First-principles data

1. cubic Ir₃V (Pm-3m), P = 9 GPa: HSE12+SOC average volume per atom 13 Å³/atom [experiment: Ir3V (Pm-3m) at ambient pressure: volume = 13.83 Å³/atom (diffraction)]